First-principles data

Bi5GeS5 (C2/m) | LDA (VWN) | average DOS within approximately ±0.4 eV of the Fermi level: 0.379 states/eV per atom
La2Ni4GaSi3 (P-4m2) | WC | average DOS within approximately ±0.2 eV of the Fermi level: 0.725 states/eV per atom
Hg2Zn3SSe4 (R3m) | r²SCAN0 | calculated bandgap energy: 1.8 eV
Cu2HgSnS3Se (Cm) | HSE06 hybrid DFT | calculated bandgap energy: 0.7 eV
In4NAs3 (P3m1), on the lattice of In4NP3 | GGA-PBEsol | bulk modulus K: 92 GPa
nickel molybdate (Cmcm), up-down-up-down spin configuration | r2SCAN meta-GGA | maximum local spin moment: 1.634 μ_B | relative energy E_rel (ferromagnetic start = 0): -10.49 meV per Ni atom [measured: NiMoO4 (C2/m): ordered moment = 1.45 μB (for Ni, 1.5 K, neutron powder diffraction)]
NbMo2Pt2Ga6 (Cm) | HSE06 hybrid DFT | calculated bandgap energy: 0.0 eV
Au8Zn2Ga (C2/m) | GGA-PBEsol | atomic volume: 16 Å³ per atom
Li5PS4Cl2 (Amm2), -3% [010] uniaxial strain | GGA-PBEsol | atomic volume: 18 Å³ per atom
yttrium tantalate (P-4m2), under an applied pressure of 7.5 GPa | GLLB-SC | CBM effective mass: 1.04 m_e
NaAu3ZrTe4 (P-42m) | r2SCAN meta-GGA | energy relative to the P-43m ordering: 124.6 meV/atom
C2H6Hg2O6Se2 (C2/c), under an applied pressure of 6 GPa | r²SCAN+D4 | CBM effective mass: 0.47 m_e
CrPt6As (P4/mmm) | rSCAN | net magnetic moment μ: 0.5 μB/atom
Sc5RhPd4 (P4/mmm) | optB86b-vdW | calculated bandgap energy: 0.0 eV
CsScZnF6 (P312) | HSE06 hybrid DFT | calculated bandgap energy: 7.9 eV
PbMgS2 (P3m1) | r2SCAN meta-GGA | CBM effective mass: 0.52 m_e
TiMo2Al2 (P4/mbm) | HSEsol | atomic volume: 15 Å³ per atom
Ag4InGaB2S8 (C2) | r2SCAN meta-GGA | calculated bandgap energy: 1.8 eV
CoNiPt2 (P-1) | HSE06 hybrid DFT | average DOS within approximately ±0.2 eV of the Fermi level: 0.291 states/eV per atom | spin polarization near the Fermi level: -13.80 % | maximum local spin moment: 2.388 μ_B
NiCu4Al2 (R-3m), +2.4% [11-20] uniaxial strain | SevenNet-l3i5 (machine-learned potential) | energy difference ΔE with respect to the unstrained lattice: 1.960 meV/atom | uniaxial normal stress (compression negative): 1.938 GPa
MgCdHg2S4 (Pmm2) | PET-OMAD-S (machine-learned potential) (remark: without LO-TO splitting) | highest-frequency Γ mode without LO–TO splitting: 342 cm^-1
SrCaSnGeSe4 (P1) | r2SCAN meta-GGA | energy relative to the P2/m ordering: -32.44 meV/atom
Hf3Si3N8 (C2) | PET-MAD-S 1.6+D3(BJ) (machine-learned potential) | atomic volume: 12 Å³ per atom
FeIr4In3 (P4/mmm) | GGA-PBEsol | atomic volume: 16 Å³ per atom
NbCoCu4 (F-43m), (001) biaxial strain, ε∥ = +3%, ε⊥ = 0 | HSEsol | energy difference ΔE with respect to the unstrained lattice: 28.00 meV/atom | ⟨σ∥⟩ (tension positive): 11.55 GPa
Mg2IrZnO6 (R3), +3% shear strain between [11-20] and [0001] | GGA-PBEsol | average DOS within approximately ±0.2 eV of the Fermi level: 0.698 states/eV per atom | energy difference ΔE with respect to the unstrained lattice: 1.372 meV/atom | shearing stress (τ): 1.372 GPa
BaBe2MgB2O6F2 (P-3) | r2SCAN meta-GGA | CBM effective mass: 0.53 m_e
C4H6Cl10Si4 (P-1) | HSE06+D3 | a-axis length: 6.323 Å | b-axis length: 8.448 Å | cell length c: 9.179 Å | ρ: 1.817 g/cm³ | average nearest-neighbor distance: 1.615 Å [measured: a = 6.19, b = 8.397, c = 9.041 Å (single crystal, 293 K, single-crystal X-ray diffraction, on the paper's own axes)]
WRu2Zn (P4/mmm), in the unit cell of WCo2Zn | HSE12 | average DOS within approximately ±0.2 eV of the Fermi level: 0.645 states/eV per atom | average Fermi velocity: 7.001 10⁵ m/s
MgSnP2O8 (C2/m) | WC (remark: doubtful: it includes the strain energy of another functional's geometry) | formation energy per atom: -2.2 eV atom⁻¹
Pr2MnIr2 (C2/m) | PET-OMat-S (machine-learned potential) | bulk modulus K: 97 GPa
FePd3 (P4/mmm) | HSE06 hybrid DFT | atomic volume: 15 Å³ per atom